C8H7N5O2 (P-1): calculated and measured properties

Volume: experiment: 10.39 Å³/atom (173 K, diffraction) | calculated: r2SCAN+rVV10 9.9 Å³/atom